| Formula | Symmetry | System | lab value | Functional | Remark | Calculated bandgap energy [eV] |
|---|---|---|---|---|---|---|
| ScFeCl6 | - | 2D slab | - | HSE03 | - | 2.91 |
| monoclinic InGaAs2 | Cm, monoclinic | - | Ga0.5In0.5As (alloy): band gap = 0.8 eV (polycrystal, 100 K, direct, n = 5e16 to 2.5e18 cm-3, photoconductivity) | HSE06 | - | 0.59 |
| InAl2BSb4 | R3m | (11-20) surface, 10.5 Å film | - | r2SCAN | - | 0.50 |
| Ga2AlAs3 | Imm2 | (010) surface, 18.1 Å film | - | MS2 | - | 1.09 |
| rhombohedral Bi2Te3 | R-3m, rhombohedral | 2D slab, 3L | Bi2Te3 (rhombohedral tetradymite, R-3m): band gap = 0.14 eV (film, 10 layers, 300 K, ARPES) | LDA | - | 0.45 |
| InAs | - | (110) slab, about 9 Å thick, with antimony in place of the outermost arsenic | - | PBE+D3(BJ) | - | 0.65 |
| zinc-blende SiGe | - | - | Si0.5Ge0.5 (alloy, amorphous): optical gap = 1.45 eV (film, hydrogenated a-Si,Ge:H, about 50 at.% Ge, glow discharge, Tauc plot) | PBEsol | - | 0.47 |
| monoclinic InBiSb6Te12 | Pm, monoclinic | - | - | PBE+D3 | - | 0.00 |
| alpha-NiS (11-20) surface | - | thickness t = 6.8 Å | bulk NiS (hexagonal NiAs-type, low-temperature phase, P63/mmc): band gap = 0.15 eV (single crystal, optical reflectivity) | PBE | - | 0.00 |
| monoclinic Ge18SnSi | Cm, monoclinic | - | - | HSE03 | - | 0.56 |
| GaP | - | (110) film, about 8 Å thick, with Sb for the outermost P | - | HSE06 | - | 0.71 |
| brucite H2MgO2 | P-3m1 | - | - | HSE06@PBE | - | 6.40 |
| Ga2S2Te | I41md | (100) surface, 14.5 Å film | - | HSE06@PBE | - | 2.69 |
| rhombohedral Sc2GaAlO6 | R3, rhombohedral | - | - | PBE | - | 4.56 |
| monoclinic NaGeI3 | P21/m, monoclinic | 2D slab, 2L | - | r²SCAN+rVV10 | - | 2.86 |
| zinc-blende ZnSe | F-43m | (110) surface, 8.0 Å film | bulk ZnSe (F-43m): band gap = 2.6 eV (300 K) | HSE06@PBE | - | 2.91 |
| rhombohedral MnFe3 (11-20) surface | R-3m, rhombohedral | thickness t = 3.6 Å | - | PBEsol | doubtful | 0.00 |
| Ga2AlSbAs2 | Imm2 | (100) surface, 6.2 Å film | - | revTPSS | - | 0.00 |
| orthorhombic NbV (100) surface | Cmmm, orthorhombic | thickness t = 9.6 Å | - | rVV10 | - | 0.00 |
| tetragonal Al5As4Sb | I-4m2, tetragonal | - | - | HSE06 | - | 1.84 |
| monoclinic Ti3SeS2 (010) surface | Cm, monoclinic | thickness t = 6.5 Å | - | PBEsol | - | 0.00 |
| cubic ZrOs (110) surface | Pm-3m, cubic | thickness t = 9.3 Å | bulk ZrOs (Pm-3m): band gap = 0 eV (a metal, no gap) | r2SCAN | - | 0.00 |
| orthorhombic Y2Sc3In3N8 | Cmm2, orthorhombic | - | - | LDA | - | 1.17 |
| tetragonal Zn3F2Br4 | I4/mmm, tetragonal | - | - | HSE06 | - | 3.19 |